At the r2SCAN level, Ba2BiNbO6 in R-3 shows a unit-cell parameter a of 6.095 Å, a c of 14.71 Å, a mass density of 7.079 g/cm³, a mean distance to the closest neighbouring atom of 2.178 Å, a distance from oxygen to the closest atom in its first coordination shell of 1.998 Å and a d_max from O to its first coordination shell of 1.998 Å.

At the HSE06 level, Cs₄Sr₄AsPBi₂ in I4mm, no. 107 shows a unit-cell parameter a of 7.915 Å, a c of 17.39 Å, a mass density of 4.285 g/cm³ and a mean distance to the closest neighbouring atom of 3.379 Å.

According to PBEsol, PdFeOTe in P4/nmm, no. 129 (at 1.5 GPa) has a unit-cell parameter a of 3.856 Å, a c of 8.227 Å, a mass density of 8.305 g/cm³, a mean distance to the closest neighbouring atom of 2.319 Å, a distance from palladium to the closest atom in its first coordination shell of 2.701 Å and a d_max from Pd to its first coordination shell of 2.727 Å.

At the r2SCAN level, BaTiP₂S₈ in P3̄, no. 147 shows a unit-cell parameter a of 5.966 Å, a c of 8.643 Å, a mass density of 3.139 g/cm³, a mean distance to the closest neighbouring atom of 2.193 Å, a distance from barium to the closest atom in its first coordination shell of 3.458 Å and a d_max from Ba to its first coordination shell of 3.488 Å.

At the HSE06 level, AlB₂P₂As in Imm2, no. 44 (-0.5% biaxial strain in the (100) plane) shows a unit-cell parameter a of 3.421 Å, a lattice constant b of 3.420 Å, a c of 15.15 Å, a mass density of 3.476 g/cm³, a mean distance to the closest neighbouring atom of 2.076 Å and a distance from phosphorus to the closest atom in its first coordination shell of 2.020 Å.

According to r2SCAN, HfCuGaAl in Pmmm, no. 47 has a unit-cell parameter a of 3.918 Å, a lattice constant b of 3.948 Å, a c of 4.057 Å, a mass density of 8.962 g/cm³ and a mean distance to the closest neighbouring atom of 2.781 Å.

At the r2SCAN level, WGe₂ in I4/mmm, no. 139 shows a unit-cell parameter a of 3.323 Å, a c of 8.181 Å, a mass density of 12.10 g/cm³, a mean distance to the closest neighbouring atom of 2.670 Å, a distance from germanium to the closest atom in its first coordination shell of 2.656 Å and a d_max from Ge to its first coordination shell of 2.762 Å. Experiment gives it a = 3.32, c = 8.192 Å (MoSi2 type, Ge-rich limit of homogeneity range, quenched from 77 kbar synthesis, X-ray powder diffraction) and a density of 12.1 g/cm³ (MoSi2 type, X-ray density, Ge-rich limit of homogeneity range, X-ray powder diffraction).

At the r2SCAN level, Al₃PAs₂ in I4̄m2, no. 119 shows a unit-cell parameter a of 3.967 Å, a c of 16.81 Å, a mass density of 3.287 g/cm³, a mean distance to the closest neighbouring atom of 2.419 Å, a distance from phosphorus to the closest atom in its first coordination shell of 2.392 Å and a d_max from P to its first coordination shell of 2.392 Å.

At the r2SCAN level, Ti₄PtLi in P4/mmm, no. 123 shows a unit-cell parameter a of 3.057 Å, a c of 10.75 Å, a mass density of 6.502 g/cm³, a mean distance to the closest neighbouring atom of 2.773 Å, a distance from titanium to the closest atom in its first coordination shell of 2.718 Å and a d_max from Ti to its first coordination shell of 3.384 Å.

At the r2SCAN level, LaBN2 in R-3m (-0.75% biaxial strain in the (10-10) plane) shows a unit-cell parameter a of 3.943 Å, a c of 14.92 Å, a mass density of 4.440 g/cm³, a mean distance to the closest neighbouring atom of 1.637 Å, a distance from boron to the closest atom in its first coordination shell of 1.336 Å and a d_max from B to its first coordination shell of 1.336 Å.

At the HSE06 level, MgCdSe₂ in R3m, no. 160 (-1.2% uniaxial strain along [0001]) shows a unit-cell parameter a of 4.294 Å, a c of 20.66 Å, a mass density of 4.451 g/cm³, a mean distance to the closest neighbouring atom of 2.589 Å, a distance from cadmium to the closest atom in its first coordination shell of 2.644 Å and a d_max from Cd to its first coordination shell of 2.652 Å.

According to HSE06, NiSiO₃ in R3̄, no. 148 (-2.25% uniaxial strain along [0001]) has a unit-cell parameter a of 4.723 Å, a c of 13.32 Å, a mass density of 5.218 g/cm³, a mean distance to the closest neighbouring atom of 1.803 Å, a distance from silicon to the closest atom in its first coordination shell of 1.757 Å and a d_max from Si to its first coordination shell of 1.816 Å.

At the r2SCAN level, In3AlP3As in Amm2 (+2.4% biaxial strain in the (010) plane) shows a unit-cell parameter a of 4.239 Å, a lattice constant b of 8.137 Å, a c of 11.97 Å, a mass density of 4.337 g/cm³, a mean distance to the closest neighbouring atom of 2.493 Å and a distance from aluminum to the closest atom in its first coordination shell of 2.402 Å.

According to r2SCAN, AgCuAl2Se4 in I-42m has a unit-cell parameter a of 5.595 Å, a c of 11.77 Å, a mass density of 4.878 g/cm³ and a mean distance to the closest neighbouring atom of 2.444 Å.

At the HSE06 level, Na₂CuAs in Cmcm, no. 63 (-2% uniaxial strain along [001]) shows a unit-cell parameter a of 8.846 Å, a lattice constant b of 7.256 Å, a c of 5.232 Å, a mass density of 3.648 g/cm³, a mean distance to the closest neighbouring atom of 2.680 Å and a distance from arsenic to the closest atom in its first coordination shell of 2.340 Å.

According to r2SCAN, Ti₆Cd₂Cu in Fmmm, no. 69 (+1.5% uniaxial strain along [010]) has a unit-cell parameter a of 3.940 Å, a lattice constant b of 12.13 Å, a c of 12.95 Å, a mass density of 6.180 g/cm³, a mean distance to the closest neighbouring atom of 2.774 Å and a distance from copper to the closest atom in its first coordination shell of 2.755 Å.

At the HSE06 level, MgZn₄SSe₄ in I4̄m2, no. 119 (+2% uniaxial strain along [001]) shows a unit-cell parameter a of 3.992 Å, a c of 29.13 Å, a mass density of 4.534 g/cm³, a mean distance to the closest neighbouring atom of 2.455 Å, a distance from selenium to the closest atom in its first coordination shell of 2.469 Å and a d_max from Se to its first coordination shell of 2.559 Å.

According to r2SCAN, RbCl₂F in P4/mmm, no. 123 has a unit-cell parameter a of 3.950 Å, a c of 6.913 Å, a mass density of 2.700 g/cm³ and a mean distance to the closest neighbouring atom of 2.338 Å.

According to r2SCAN, MnP-type WP in Pnma (+3% biaxial strain in the (001) plane) has a unit-cell parameter a of 5.909 Å, a lattice constant b of 3.364 Å, a c of 6.067 Å, a mass density of 11.83 g/cm³, a mean distance to the closest neighbouring atom of 2.472 Å and a distance from tungsten to the closest atom in its first coordination shell of 2.472 Å. In experiments on WP (MnP-type orthorhombic, Pnma), a = 5.722, b = 3.243, c = 6.211 Å (300 K, Pnma setting, powder X-ray diffraction, on the paper's own axes). In experiments on unstrained WP (MnP type, Pnma), the density is 12.06 g/cm³ (direct density measurement).

At the r2SCAN level, Ti4TaCo3 in P4/mmm (-0.8% uniaxial strain along [110]) shows a unit-cell parameter a of 2.988 Å, a c of 12.53 Å, a mass density of 8.149 g/cm³, a mean distance to the closest neighbouring atom of 2.583 Å, a distance from titanium to the closest atom in its first coordination shell of 2.524 Å and a d_max from Ti to its first coordination shell of 2.988 Å.

According to HSE06, BaCuBSe₃ in C2/m, no. 12 (at 4 GPa) has a unit-cell parameter a of 11.46 Å, a lattice constant b of 6.777 Å, a c of 7.907 Å, a mass density of 5.515 g/cm³, a mean distance to the closest neighbouring atom of 2.213 Å and a distance from barium to the closest atom in its first coordination shell of 3.239 Å.

According to HSE06+D3, In2TeSe in Cm (+3% uniaxial strain along [010]) has a unit-cell parameter a of 11.66 Å, a lattice constant b of 4.348 Å, a c of 5.188 Å, a mass density of 5.791 g/cm³, a mean distance to the closest neighbouring atom of 2.730 Å and a distance from indium to the closest atom in its first coordination shell of 2.675 Å.

According to HSE06+D3, α-N in Pa3̄, no. 205 (remark: doubtful: two programs disagree under rev-vdW-DF2) has a unit-cell parameter a of 5.543 Å. Experiment gives N (Pa-3) a = 5.67 Å (α, cubic).

At the r2SCAN level, CuInSSe in I2₁2₁2₁, no. 24 (-0.75% uniaxial strain along [001]) shows a unit-cell parameter a of 5.670 Å, a lattice constant b of 5.679 Å, a c of 11.33 Å, a mass density of 5.271 g/cm³, a mean distance to the closest neighbouring atom of 2.385 Å and a distance from indium to the closest atom in its first coordination shell of 2.516 Å.